Calculated properties

r2SCAN+rVV10 shifted to the HSE06 gap gives hexagonal Ca2AsP [No. 187] a no(589 nm) of 2.89 and a refractive index n in the crystallographic c direction at λ = 589 nm of 4.85.
r2SCAN shifted to the HSE06 gap predicts that monoclinic Gd4N2SeS2 [No. 12] has an index of refraction at 589 nm along a principal axis tilted 63° from a of 2.60, a n (λ = 589 nm, E at 24° to c) of 2.65 and an index of refraction along b at a wavelength of 589 nm of 2.67.
r2SCAN+rVV10 shifted to the HSE06 gap predicts that monoclinic K3La2AcS6 [No. 12] has a refractive index n for 589 nm light polarised normal to (001) of 2.12, an index of refraction along b at a wavelength of 589 nm of 2.25 and an index of refraction along a at a wavelength of 589 nm of 2.25.
r2SCAN shifted to the HSE06 gap predicts that triclinic LaO2 [No. 2] has a n (λ = 589 nm, E at 40° to c) of 2.00, a refractive index at 589 nm in a direction 6° from the b axis of 2.01 and an index of refraction at 589 nm along a principal axis tilted 21° from a of 2.11.
r2SCAN+U shifted to the HSE06 gap gives triclinic Ba3La7Cr7Ti3O30 [No. 1] an index of refraction along b at a wavelength of 589 nm of 2.29, a refractive index at 589 nm nearly normal to the ab plane of 2.30 and a refractive index at 589 nm nearly normal to the bc plane of 2.31.
r2SCAN+U+rVV10 shifted to the HSE06 gap predicts that trigonal Mn2GeI6 [No. 162] has a no(589 nm) of 2.59 and a refractive index n in the crystallographic c direction at λ = 589 nm of 2.47.
r2SCAN shifted to the HSE06 gap gives SrMoO4 [Cmcm] an index of refraction along a at a wavelength of 589 nm of 1.89, an index of refraction along b at a wavelength of 589 nm of 1.97 and a refractive index n in the crystallographic c direction at λ = 589 nm of 1.89. In experiments on SrMoO4 (I41/a), the refractive index is 1.921 (at 589 nm, in the basal plane) and the refractive index is 1.911 (at 600 nm, along c, minimum deviation in a prism).
r2SCAN+rVV10 shifted to the HSE06 gap predicts that Zn2(O2)F4 [Cm] has an index of refraction at 589 nm along a principal axis tilted 34° from a of 1.46, a refractive index at 589 nm in a direction 30° from the b axis of 1.48 and a n (λ = 589 nm, E at 24° to c) of 1.52.
r2SCAN+U+rVV10 shifted to the HSE06 gap predicts that trigonal HfVBr6 [No. 162] has a no(589 nm) of 2.02 and a refractive index n in the crystallographic c direction at λ = 589 nm of 2.33.
r2SCAN shifted to the HSE06 gap gives BaAgF6 [P-1] a refractive index at 589 nm in a direction 44° from the b axis of 1.98, an index of refraction at 589 nm along a principal axis tilted 16° from a of 2.03 and a refractive index at 589 nm in a direction 47° from the b axis of 2.32.
r2SCAN+U+rVV10 shifted to the HSE06 gap gives monoclinic NaSn2VCl8 [No. 10] an index of refraction at 589 nm along a principal axis tilted 30° from a of 2.10, an index of refraction along b at a wavelength of 589 nm of 2.11 and a n (λ = 589 nm, E at 27° to c) of 2.25.
r2SCAN shifted to the HSE06 gap gives orthorhombic TlZnInF6 [No. 74] an index of refraction along a at a wavelength of 589 nm of 1.55, an index of refraction along b at a wavelength of 589 nm of 1.55 and a refractive index n in the crystallographic c direction at λ = 589 nm of 1.54.
r2SCAN shifted to the HSE06 gap predicts that tetragonal K2PtCl4F2 [No. 139] has a no(589 nm) of 1.90 and a refractive index n in the crystallographic c direction at λ = 589 nm of 1.68.
r2SCAN+U shifted to the HSE06 gap predicts that orthorhombic RaCoO2Cl [No. 63] has an index of refraction along a at a wavelength of 589 nm of 1.91, an index of refraction along b at a wavelength of 589 nm of 1.69 and a refractive index n in the crystallographic c direction at λ = 589 nm of 1.99.
r2SCAN shifted to the HSE06 gap gives monoclinic NbP4O12 [No. 15] a n (λ = 589 nm, E at 47° to c) of 1.66, an index of refraction along b at a wavelength of 589 nm of 1.66 and an index of refraction at 589 nm along a principal axis tilted 20° from a of 1.75.
r2SCAN+rVV10 shifted to the HSE06 gap predicts that monoclinic C13H18O6 [No. 5] has a n (λ = 589 nm, E at 38° to c) of 1.58, an index of refraction at 589 nm along a principal axis tilted 44° from a of 1.70 and an index of refraction along b at a wavelength of 589 nm of 1.71.
r2SCAN shifted to the HSE06 gap gives monoclinic KB3H8 [No. 11] an index of refraction at 589 nm along a principal axis tilted 39° from a of 1.57, a n (λ = 589 nm, E at 35° to c) of 1.63 and an index of refraction along b at a wavelength of 589 nm of 1.66.
r2SCAN shifted to the HSE06 gap gives triclinic K2ZnSb(SH)S3 [No. 2] a refractive index n for 589 nm light polarised nearly perpendicular to (010) of 2.08, an index of refraction at 589 nm along a principal axis tilted 16° from a of 2.24 and a n (λ = 589 nm, E at 19° to c) of 2.26.
r2SCAN+U+rVV10 shifted to the HSE06 gap predicts that trigonal Mn2PdO6 [No. 162] has a no(589 nm) of 3.02 and a refractive index n in the crystallographic c direction at λ = 589 nm of 2.30.
r2SCAN+rVV10 shifted to the HSE06 gap predicts that orthorhombic RbDyZnTe3 [No. 63] has an index of refraction along a at a wavelength of 589 nm of 2.98, an index of refraction along b at a wavelength of 589 nm of 2.66 and a refractive index n in the crystallographic c direction at λ = 589 nm of 2.89.
r2SCAN shifted to the HSE06 gap + spin-orbit coupling predicts that BiIn3S6 [P21/m] has an index of refraction at 589 nm along a principal axis tilted 9° from a of 3.42, a refractive index at 589 nm nearly normal to the ab plane of 3.54 and an index of refraction along b at a wavelength of 589 nm of 3.65.
r2SCAN+U shifted to the HSE06 gap gives monoclinic BaCaFe4O7 [No. 9] a refractive index n in the crystallographic c direction at λ = 589 nm of 2.11, an index of refraction along b at a wavelength of 589 nm of 2.14 and an index of refraction along a at a wavelength of 589 nm of 2.17.
r2SCAN+rVV10 shifted to the HSE06 gap gives monoclinic C3H11IN2 [No. 14] an index of refraction at 589 nm along a principal axis tilted 35° from a of 1.70, an index of refraction along b at a wavelength of 589 nm of 1.72 and a n (λ = 589 nm, E at 21° to c) of 1.73.
r2SCAN+U+rVV10 shifted to the HSE06 gap predicts that trigonal KBiMnCl6 [No. 163] has a no(589 nm) of 1.90 and a refractive index n in the crystallographic c direction at λ = 589 nm of 1.85.